With hybrid DFT (HSE06), we obtain for Cu$_{3}$TaTe$_{4}$ in I$\bar{4}$c2, #120 a calculated smallest direct band-gap energy E$_{g}$,dir of 1.25 eV.
Calculations on ZnCoRhO$_{4}$ in Imma, #74 with DFT (r2SCAN) yield a calculated smallest direct band-gap energy E$_{g}$,dir of 1.00 eV.
Calculations on Zn$_{2}$Si$_{5}$O$_{12}$ in P2$_{1}$2$_{1}$2$_{1}$, #19 with hybrid DFT (HSE06) yield a calculated smallest direct band-gap energy E$_{g}$,dir of 5.84 eV.
With hybrid DFT (HSE06), we obtain for CuAuSiTe$_{3}$ in P2$_{1}$, #4 a calculated smallest direct band-gap energy E$_{g}$,dir of 0.88 eV.
Calculations on TmOI in P4/nmm, #129 with hybrid DFT (HSE06) (remark: 4f levels left out) yield a calculated smallest direct band-gap energy E$_{g}$,dir of 4.65 eV.
With r²SCAN+D4, we obtain for Bi2Te in P-3m1 a calculated smallest direct band-gap energy E$_{g}$,dir of 0.39 eV and a bandgap calculated with spin–orbit coupling (SOC) of 0.00 eV.
Calculations on BiTaO$_{4}$ in C2/c, #15 with hybrid DFT (HSE06) yield a calculated smallest direct band-gap energy E$_{g}$,dir of 4.23 eV, a bandgap calculated with spin–orbit coupling (SOC) of 3.84 eV, a density of 9.03 g/cm3 and a formation energy with respect to competing phases of 8 meV/atom. As measured, BiTaO4 (P-1) has a band gap of 2.77 eV (powder, UV-visible diffuse reflectance). As measured, BiTaO4 (phase not stated) has a density of 9.149 g/cm³ (from XRD lattice parameters). As measured, BiTaO4 (P-1) has a band gap of 3.06 eV (powder, UV-vis diffuse reflectance).
Calculations on MgZn$_{2}$BeS$_{4}$ in I$\bar{4}$2m, #121 with r²SCANh yield a calculated smallest direct band-gap energy E$_{g}$,dir of 4.24 eV, a density of 3.22 g/cm3 and a formation energy with respect to competing phases of 30 meV/atom.
With hybrid DFT (HSE06), we obtain for In$_{3}$GaO$_{6}$ in Ia$\bar{3}$, #206 a calculated smallest direct band-gap energy E$_{g}$,dir of 2.87 eV, a bandgap calculated with spin–orbit coupling (SOC) of 2.79 eV, a density of 6.94 g/cm3 and a formation energy with respect to competing phases of 45 meV/atom.
With hybrid DFT (HSE06), we obtain for CuScTe$_{2}$ in P3m1, #156 a calculated smallest direct band-gap energy E$_{g}$,dir of 1.48 eV.
With hybrid DFT (HSE06), we obtain for Sr3SnTe4 in R-3m a calculated smallest direct band-gap energy E$_{g}$,dir of 1.95 eV.
Calculations on Mg$_{3}$Si(BO$_{3}$)$_{2}$(CO$_{3}$)$_{2}$ in R$\bar{3}$, #148 with hybrid DFT (HSE06) yield a calculated smallest direct band-gap energy E$_{g}$,dir of 7.25 eV.
Calculations on MoRuGe in F$\bar{4}$3m, #216 with hybrid DFT (HSE06) yield a calculated smallest direct band-gap energy E$_{g}$,dir of 0.82 eV.
With hybrid DFT (HSE06), we obtain for La$_{2}$Pt$_{2}$O$_{7}$ in Fd$\bar{3}$m, #227 a calculated smallest direct band-gap energy E$_{g}$,dir of 2.95 eV, a density of 8.98 g/cm3 and a formation energy with respect to competing phases of -39 meV/atom.
With r²SCAN+rVV10, we obtain for MoSeS in P-3m1 a calculated smallest direct band-gap energy E$_{g}$,dir of 1.65 eV.
With hybrid DFT (HSE06), we obtain for LiAlSiS$_{4}$ in C222$_{1}$, #20 a calculated smallest direct band-gap energy E$_{g}$,dir of 4.22 eV.